rhombohedral Pt2CuAg [R-3m] | DFT (r2SCAN) | cell volume per atom: 14.8 Å³/atom
rhombohedral GaBN2 [R-3m] | hybrid DFT (HSE06) | formation energy per atom: -0.41 eV/atom
LiHfPd2 [Fm-3m] | DFT (r2SCAN) | ρ: 10.36 g cm⁻³ | E_compound − E_competing phases: 41 meV per atom | cohesive energy of the solid: 4.64 eV/atom | density of states at the Fermi level: 0.60 per eV per atom
rhombohedral Sr2CuO2Br [R-3m] | optB86b-vdW | ρ: 4.39 g cm⁻³
Na4Al3Ge3O12Cl [P-43n] | DFT (r2SCAN) | formation energy per atom: -2.42 eV/atom
monoclinic Hg3ZrSe2Cl6 [P2_1/c] | a calculation of effective masses (r²SCAN on HSE06+D3's structure, without spin-orbit coupling) | average hole effective mass: 2.67 m0 | conduction-band density of states effective mass: 1.81 m0 | lightest principal electron mass: 0.95 m0 | electron effective mass in the heaviest direction: 1.65 m0 | interband spacing to the next-higher band at the electron band edge: 0.00 eV | hole density-of-states effective mass: 3.94 m0
rhombohedral Li2Al3O4N [R-3m] | hybrid DFT (HSE06) | theoretical direct band gap: 6.52 eV
tetragonal NiTiS2 [P-4m2] | DFT (r2SCAN) | theoretical direct band gap: 1.09 eV
orthorhombic AcTeBr [Pmmn] | r²SCAN+D4 | net magnetization: 0.00 μ_B/atom
orthorhombic Li3MnCuAs2 [Pnma] | DFT (r2SCAN) | conduction-band density of states effective mass: 0.94 m0 | lightest principal electron mass: 0.68 m0 | electron effective mass in the heaviest direction: 1.57 m0 | interband spacing to the next-higher band at the electron band edge: 0.17 eV | hole density-of-states effective mass: 0.90 m0 | hole effective mass in the lightest direction: 0.14 m0
CaCu5-type SrCu5 [P6/mmm] | DFT (r2SCAN) | ρ(300 K): 10.4 μΩ cm
trigonal LiCo2AuO4 [P-3m1], temperature: 300 | Boltzmann equation in PET-MAD, on a structure that the potential relaxed and DFT didn't | direction-averaged lattice thermal conductivity at room temperature from the phonon BTE with a machine-learning interatomic potential: 30.16 W/m-K | largest principal value of the lattice thermal conductivity tensor at room temperature (machine learning interatomic potential, phonon BTE): 42.92 W/m-K | lattice thermal conductivity along the least conductive direction at room temperature (BTE, machine-learned potential): 4.65 W/m-K | ratio of maximum to minimum directional lattice thermal conductivity at room temperature from the Boltzmann transport equation with a machine learning interatomic potential: 9.23 | isotopically pure mean κ_L at room temperature (MLIP, BTE): 30.49 W/m-K | mean relative phonon linewidth at room temperature (BTE, machine-learning potential): 1.2 %
Br4Cl3F [Amm2] | r²SCAN+rVV10 with independent particles and HSE06's gap, at 589 nm | birefringence at 589 nm (if below the direct band gap): 1.379 | n at 589 nm (for ħω < direct E_g): 2.38
rhombohedral perovskite RbGeBr3 | DFT (r2SCAN) | ρ: 3.66 g cm⁻³ | E_compound − E_competing phases: 16 meV per atom | cohesive energy of the solid: 2.91 eV/atom
Mo3P [I-42m] | PBEsol, at 300 K with vibrations | atomic volume at room temperature with phonon contributions (PBEsol): 14.32 Å³/atom; vs measured: volume 14.46 Å³/atom (173 K, diffraction)
cubic perovskite KCaCl3 | r²SCAN+rVV10 | net magnetization: 0.00 μ_B/atom
triclinic Ti(SCN)2Cl2 [P-1] | r²SCAN+D4 | formation energy per atom: -0.57 eV/atom
SrZn2Al2 [I4/mmm] | DFT (r2SCAN) | ρ(300 K): 10.5 μΩ cm
monoclinic TaSbO4 [C2/c] | a calculation of effective masses (r²SCAN on HSE06's structure, without spin-orbit coupling) | average hole effective mass (r2SCAN): 0.88 m0 | conduction-band density of states effective mass: 3.92 m0 | lightest principal electron mass: 1.61 m0 | electron effective mass in the heaviest direction: 2.79 m0 | interband spacing to the next-higher band at the electron band edge: 0.50 eV | hole density-of-states effective mass: 1.46 m0
NbVB2 [Amm2] | DFT (r2SCAN) | ρ(300 K): 12.2 μΩ cm
orthorhombic Ba2Ge [Pnma] | r²SCAN+rVV10 | formation energy per atom: -0.66 eV/atom
CsPbSb [Imm2], temperature: 600, doping: 20 | DFT (r2SCAN) | conductivity effective mass at an electron concentration of 10²⁰ cm⁻³ and 600 K: 0.90 m0 | complexity factor (n-type, 10²⁰ carriers/cm³, 600 K): 5.5 | maximum n-type power factor along the best axis at 600 K (τ = 10 fs): 91.5 μW/(cm K²) | hole conductivity effective mass m*_c (p = 10²⁰ cm⁻³, T = 600 K): 0.52 m0 | complexity factor (p-type, 10²⁰ carriers/cm³, 600 K): 5.5 | best-axis power factor S²σ at optimal hole doping at 600 K for a relaxation time of 10 fs: 125.2 μW/(cm K²)
tetragonal NaRuO4 [I4_1/a] | r²SCAN+rVV10 | maximum local moment m_max: 0.35 μB | volume magnetization μ_0M: 0.00 T
hexagonal Sc2GeB2 [P-6m2] | PBEsol with the coupling to phonons | linear specific heat coefficient: 11.85 mJ/(mol K²)